Computed values

inverse spinel Co₂VO₄ (space group Imma, no. 74)
functional: r2SCAN meta-GGA
volume: 10 Å³ per atom

Tl₃CdF₅ (space group P4/nmm, no. 129)
functional: r²SCAN+rVV10
volume: 19 Å³ per atom

RbCrI3 (space group P-1)
functional: r2SCAN meta-GGA
volume: 43 Å³ per atom
measured: RbCrI3 (C2): volume = 37.65 Å³/atom (diffraction)

lithium copper vanadate (space group Imma, no. 74)
functional: r2SCAN meta-GGA
volume: 10 Å³ per atom
measured: volume = 10.26 Å³/atom (diffraction)

Cs₂BaSrI₆ (space group P2₁/m, no. 11)
functional: r²SCAN+rVV10
volume: 47 Å³ per atom

Co₂NiB₃ (space group Cmcm, no. 63)
functional: r2SCAN meta-GGA
volume: 8 Å³ per atom

NaSrSb (space group P4/nmm, no. 129)
functional: r2SCAN meta-GGA
volume: 32 Å³ per atom

Ag₂Te₂S₅ (space group P2, no. 3), without spin polarization
functional: DFT (PBE)
volume: 31 Å³ per atom

U₂AsN₂ (space group P3̄m1, no. 164)
functional: DFT (PBE)
volume: 17 Å³ per atom

europium(II) orthophosphate (space group R3̄m, no. 166)
functional: r2SCAN meta-GGA
volume: 13 Å³ per atom

BaAu₂ (space group Pnma, no. 62)
functional: DFT (PBE)
volume: 30 Å³ per atom
measured: BaAu2 (P6/mmm): volume = 27.44 Å³/atom (diffraction)

full-Heusler Ni₂ZrSn
functional: r2SCAN meta-GGA
volume: 15 Å³ per atom
measured: volume = 15.38 Å³/atom (diffraction)